Calculated properties

| formula | space group | case | theory | calculated band gap [eV] | lab value |
|---|---|---|---|---|---|
| tetragonal Ba1 Hf2 O6 Sr1 | No. 123 | - | GLLB-SC | 6.71 | - |
| PbZnSiSe4 | I-4 | - | r2SCAN+rVV10 | 1.25 | - |
| trigonal Al2 Ga1 In1 O6 | No. 164 | +2.25% [0001] uniaxial strain | DFT (PBE) | 2.85 | - |
| trigonal Al1 Cu1 Ni2 | No. 156 | - | r2SCAN meta-GGA | 0.00 | - |
| InAlS3 | P63/mmc | - | PBE0@PBE | 2.85 | - |
| rhombohedral Cd1 S1 Se1 Zn1 | No. 160 | -1% (0001) biaxial strain | PBEsol+U | 0.65 | Cd0.5Zn0.5S0.5Se0.5 (wurtzite, P63mc): band gap = 2.43 eV (film, 300 K, optical transmission) |
| monoclinic Ge2 O8 Si1 Sn1 | No. 5 | +1.5% (100) biaxial strain | HSE06@PBE | 4.76 | - |
| monoclinic Mo2 S7 Se1 W2 | No. 8 | (100)-plane biaxial strain: +3%, cell clamped out of plane | r2SCAN+rVV10 | 0.39 | - |